| crystal | symmetry | case | method | average volume per atom [Å³/atom] | experiment |
|---|---|---|---|---|---|
| K₄F₃Br | No. 47 | - | r2SCAN meta-GGA | 24 | - |
| stannite Cu₂HgGeS₄ | - | under biaxial strain of +1% in the (100) plane | PET-OMat-S (machine-learned potential) | 21 | unstrained Cu2HgGeS4 (I-42m): volume 19.84 Å³/atom (diffraction) |